Simulation summary

| Compound | Space group | Case | lab value | Functional | V/N [Å³ per atom] |
|---|---|---|---|---|---|
| tetragonal TaBiBa2O6 | P4/mmm | at a pressure of 8 GPa | - | TPSS | 15.1 |
| famatinite Cu3SbS4 | - | biaxial ε∥ = +1.5%, (100) plane | unstrained Cu3SbS4 (I-42m): volume = 19.55 Å³/atom (diffraction) | PET-OMat-S (machine-learned potential) | 20.0 |
| orthorhombic PdPt3Co4 | Pmmm | at a pressure of 4 GPa | - | DFT (PBEsol) | 12.6 |
| A15 trichromium silicide | - | biaxial ε∥ = -1.2%, (111) plane | unstrained Cr3Si (Pm-3n): volume = 11.81 Å³/atom (diffraction) | PET-OMAD-S (machine-learned potential) | 11.0 |